First-principles data

[r²SCAN+rVV10] ordered BeTe0.5Se0.5 [Pmc2_1]: K_0 = 69 GPa
[r2SCAN] Li7Nb9O18 [P63/mmc]: K_0 = 145 GPa
[r2SCAN] Zr4PdCuGe4P2S2 [P-4m2]: K_0 = 131 GPa
[r2SCAN] Y2HfS5 [Pnma]: K_0 = 92 GPa
[PBEsol] Ti5Nb3SnO [C222_1]: K_0 = 156 GPa
[r2SCAN] CsCoZr3SiS3 [R-3m]: K_0 = 90 GPa
[r2SCAN] BaPtSi [I4_1md]: K_0 = 75 GPa
[r2SCAN] Zr3Ir2C2 [R-3m]: K_0 = 211 GPa
[r2SCAN] Sr7Sn23Sb2O32 [P1]: K_0 = 32 GPa
[r²SCAN+rVV10] Cs2NaAsO3 [P2_13]: K_0 = 24 GPa
[r2SCAN] CeTe2O6 [P2_1/c]: K_0 = 34 GPa
[r2SCAN] WO3 [P-3m1]: K_0 = 130 GPa; vs experiment: WO3 (P21/c): bulk modulus = 27 GPa
[r²SCAN+rVV10] SnNbS3 [P-1]: K_0 = 36 GPa
[r2SCAN] Lu2SCl4 [P-1]: K_0 = 13 GPa
[r2SCAN] Ti3W10C13 [R-3m]: K_0 = 370 GPa
[r²SCAN+rVV10] RbIr4Al3Sb [P4/nmm]: K_0 = 53 GPa
[r2SCAN] Ca3Ag6As4S12 [R3]: K_0 = 34 GPa
[r2SCAN] SrLaScHfO6 [Pc]: K_0 = 167 GPa
[r2SCAN] Ba8Ta14WTcO48 [C2]: K_0 = 96 GPa
[r²SCAN+rVV10] NaCa3ZnAsSe3 [P4/nmm]: K_0 = 50 GPa
[r2SCAN] Ba2Be2ThO6 [C2/m]: K_0 = 94 GPa
[r2SCAN] W3MnIr4 [P2/m]: K_0 = 308 GPa
[r2SCAN] weberite Ca2Sb2O7: K_0 = 156 GPa; vs experiment: bulk modulus = 154.6 GPa (295 K, high-pressure X-ray diffraction to 9.23 GPa)
[PBEsol] RbLaO(CO3) [P-6m2]: K_0 = 70 GPa
[r²SCAN+U] CuRhO2 [P6_3/mmc]: K_0 = 180 GPa
[r2SCAN] Cs4La7Th5Ge10Se14 [P1]: K_0 = 35 GPa
[r2SCAN] LiFeIr2 [Fm-3m]: K_0 = 210 GPa
[r²SCAN+rVV10] InNb3O6 [P-62m]: K_0 = 78 GPa
[r2SCAN] Al2CS [Pm]: K_0 = 120 GPa
[r2SCAN] RbAsF6 [R-3m]: K_0 = 16 GPa
[r2SCAN] Hf3GeSe7 [P-3]: K_0 = 34 GPa
[r2SCAN] PbSbF7 [P2_1]: K_0 = 15 GPa